Calculated properties

In experiments on GeO2 (P3221), the highest zone-centre phonon is 960 cm⁻¹ (Raman).
Q: What does DFT-PBE give for hexagonal GeO$_2$ (remark: without LO-TO splitting)?
A: The top zone-centre optical mode is 882 cm⁻¹.

Task: estimate the DFT-PBEsol result for Y$_2$HfGeO$_7$ in Cm (remark: without LO-TO splitting).
Answer: top zone-centre optical mode 888 cm⁻¹

Experiment gives Sn (β-Sn, I41/amd) a highest zone-centre phonon of 126.6 cm⁻¹ (Γ5 mode, zero-pressure value of fit to pressure data, Raman spectroscopy).
Task: estimate the DFT-PBEsol result for lonsdaleite-type Sn (remark: without LO-TO splitting).
Answer: top zone-centre optical mode 188 cm⁻¹

Task: estimate the PET-MAD-S 1.6 (machine-learned potential) result for Sn$_3$C$_2$Ge in I$\bar{4}$m2 (remark: without LO-TO splitting).
Answer: top zone-centre optical mode 684 cm⁻¹

Q: What does GFN1-xTB (tight binding) give for InGaN$_2$ in P3m1 (under 8 GPa) (remark: without LO-TO splitting)?
A: The top zone-centre optical mode is 524 cm⁻¹.

Q: What does EAM (force field) give for B2 CoAl (+1% biaxial strain parallel to (001)) (remark: without LO-TO splitting)?
A: The top zone-centre optical mode is 289 cm⁻¹.

Task: estimate the PET-OMat-S (machine-learned potential) result for In$_2$PAs in P$\bar{4}$m2 (+0.75% biaxial strain parallel to (001)) (remark: without LO-TO splitting).
Answer: top zone-centre optical mode 278 cm⁻¹

Q: What does PET-OMat-S (machine-learned potential) give for Hf$_3$MoSi$_4$ in Pm (remark: without LO-TO splitting)?
A: The top zone-centre optical mode is 410 cm⁻¹.